{"formula": "tetragonal Cu4MgP2", "sg": "P4_2/mnm, No. 136", "case": "(001) plane strained biaxially by -0.8%", "xc": "HSE06", "volume [Å³/atom]": 14}
{"formula": "triclinic GaAuTe2", "sg": "P1, No. 1", "xc": "SevenNet-0+D3(BJ) (machine-learned potential)", "volume [Å³/atom]": 27}
{"formula": "monoclinic InYI4", "sg": "C2/m, No. 12", "xc": "rVV10", "volume [Å³/atom]": 43}
{"formula": "ScCoIr2B2", "sg": "Cccm", "case": "+1% biaxial strain in the (010) plane", "xc": "PET-OMat-S (machine-learned potential)", "volume [Å³/atom]": 12}
{"formula": "Fe2AlSi", "sg": "P4/mmm", "case": "-1.2% biaxial strain in the (100) plane", "xc": "MS-B86bl", "volume [Å³/atom]": 11}
{"formula": "MgZrIrIn", "sg": "F-43m", "xc": "PET-OMAD-S (machine-learned potential)", "volume [Å³/atom]": 18}
{"formula": "monoclinic AgCu2SbTe4", "sg": "C2/m, No. 12", "xc": "MACE-MPA-0 (machine-learned potential)", "volume [Å³/atom]": 26}
{"formula": "orthorhombic GaIn4P4Sb", "sg": "Imm2, No. 44", "case": "at p = 1.5 GPa", "xc": "GFN1-xTB (tight binding)", "volume [Å³/atom]": 26}
{"formula": "trigonal Zn2NaRbP2", "sg": "P-3m1, No. 164", "xc": "r2SCANh+SOC", "volume [Å³/atom]": 23}
{"formula": "LaHgHfAs3", "sg": "P21/m", "xc": "r²SCAN", "volume [Å³/atom]": 24}
{"formula": "orthorhombic Li2Sr2AsPO8", "sg": "Amm2, No. 38", "xc": "r²SCAN", "volume [Å³/atom]": 14}
{"formula": "SnTeS4", "sg": "P2/m", "xc": "r2SCAN+rVV10", "volume [Å³/atom]": 24}
{"formula": "tetragonal In2Sc4N", "sg": "I4/mmm, No. 139", "xc": "MACE-MPA-0 (machine-learned potential)", "volume [Å³/atom]": 21}
{"formula": "monoclinic ZnAg2GeS3Se", "sg": "Cm, No. 8", "xc": "HSE06", "volume [Å³/atom]": 23}
{"formula": "MgZn2Hg3Se4Te2", "sg": "Cm", "xc": "PBEsol", "volume [Å³/atom]": 28}
{"formula": "tetragonal TaLaGe", "sg": "P4/nmm, No. 129", "xc": "OFR2", "volume [Å³/atom]": 23}
{"formula": "trigonal AgScS2", "sg": "P3m1, No. 156", "xc": "PET-MAD-S 1.6 (machine-learned potential)", "volume [Å³/atom]": 21}
{"formula": "ScPdSn", "sg": "F-43m", "xc": "vdW-DF3-opt1", "volume [Å³/atom]": 21}
{"formula": "tetragonal Mo7Al", "sg": "P4/mmm, No. 123", "xc": "r²SCAN", "volume [Å³/atom]": 15}
{"formula": "rhombohedral GaInN2", "sg": "R3m, No. 160", "xc": "r²SCAN", "volume [Å³/atom]": 13}
{"formula": "CuIn2SbSe2", "sg": "I-4m2", "xc": "r²SCAN", "volume [Å³/atom]": 28}
{"formula": "monoclinic Bi2Al3SbO6", "sg": "C2/m, No. 12", "xc": "LDA", "volume [Å³/atom]": 13}
{"formula": "orthorhombic SiC", "sg": "Imm2, No. 44", "case": "(001) plane strained biaxially by -1.5%", "xc": "PET-OMat-S+D3(BJ) (machine-learned potential)", "volume [Å³/atom]": 11, "observed": "unstrained SiC (R3m): volume = 10.36 Å³/atom (diffraction)"}
{"formula": "monoclinic Mg2SrCs2S4", "sg": "C2/m, No. 12", "case": "(001) plane strained biaxially by +1.6%", "xc": "PBEsol+D3(BJ)", "volume [Å³/atom]": 28}